Calculated properties

Within r²SCAN+rVV10, Ca2Co3Cd (R-3m) is found to have a magnetic moment of 0.6 μB per atom.
Within LDA, intermetallic VIrCoNi (#47) is found to have a magnetic moment of 0.2 μB per atom.
iron gallium germanide (Fe5GaGe2) (#139) was studied in PBEsol, where its magnetic moment equals 0.4 μB per atom.
Sb4MnSe8 (#166) was studied in r2SCAN, where its magnetic moment equals 0.3 μB per atom.
Experimentally, UCuP2 (I4/mmm) has a net moment of 0.245 μB/atom (by magnetic measurements, on a single crystal). uranium copper phosphide (UCuP2) (#139) was studied in OFR2, where its magnetic moment equals 0.4 μB per atom.
Within optB88-vdW, TaFe2 (Fd-3m) is found to have a magnetic moment of 0.8 μB per atom.
Within LDA, chromium chloride (CrCl6) (#162) (at the lattice parameters of MoCl6) is found to have a magnetic moment of 0.0 μB per atom.
Na2HgMnCl6 (R3) (spins ferromagnetic) was studied in v2-sregTM, where its magnetic moment equals 0.5 μB per atom.
Within r2SCAN, iron bismuth lead oxide (FeBi2PbO6) (#146) is found to have a magnetic moment of 0.3 μB per atom.
Within PBEsol+SOC, Pr2Zr2O5S2 (#139) (at a pressure of 7.5 GPa) is found to have a magnetic moment of 0.4 μB per atom.
cesium lithium chromium hydride (Cs2LiCrH6) (#164) (AFM, alternating (10-10) planes) was studied in r2SCAN, where its magnetic moment equals 0.0 μB per atom.
barium titanium aluminum oxide (BaTi2AlO6) (#8) ([001] axis strained uniaxially by -2%) was studied in HSE06, where its magnetic moment equals 0.1 μB per atom.
Within PBEsol, intermetallic Co3Ni4 (#139) (at a pressure of 6 GPa) is found to have a magnetic moment of 1.0 μB per atom.
intermetallic CoCuAl2 (#123) was studied in BEEF-vdW, where its magnetic moment equals 0.1 μB per atom.
Within PBEsol+SOC, sodium terbium oxide (NaTbO2) (#166) is found to have a magnetic moment of 1.5 μB per atom.
In experiments on unstrained MnB2 (AlB2 type, P6/mmm), the saturation moment per atom is 0.0833 μB (bulk magnetic measurements). manganese boride (MnB2) (#191) ([0001] axis strained uniaxially by +2.4%) was studied in rVV10+SOC, where its magnetic moment equals 0.0 μB per atom.
Within r²SCAN+rVV10, lutetium cobalt gallium oxide (LuCoGaO4) (#8) (at a pressure of 6 GPa) is found to have a magnetic moment of 0.0 μB per atom.
Mn3AlTe6 (Pm) was studied in v2-sregTM, where its magnetic moment equals 1.0 μB per atom.
Within r2SCAN, sodium plutonium oxide (Na3PuO4) (#69) (+3.6% isotropic strain within the (001) plane) is found to have a magnetic moment of 0.4 μB per atom.
intermetallic MnFe7 (#139) was studied in BEEF-vdW, where its magnetic moment equals 2.0 μB per atom.
intermetallic FeCoMn4 (#11) was studied in PBEsol (remark: doubtful), where its magnetic moment equals 0.1 μB per atom.
In experiments on CoPd (Fm-3m) at ambient pressure, the saturation moment per atom is 1.16 μB (extrapolated to 0 K and infinite field, magnetic induction). intermetallic CoPd (#166) (at a pressure of 10 GPa) was studied in r2SCAN, where its magnetic moment equals 1.1 μB per atom.
Within HSE06, α-MnMoO4-type CrVO4 (#12) (at a pressure of 1.5 GPa) is found to have a magnetic moment of 0.5 μB per atom.
TaV2S3Se3 (#8) (at the lattice parameters of TaMo2S3Se3) was studied in rev-vdW-DF2, where its magnetic moment equals 0.2 μB per atom.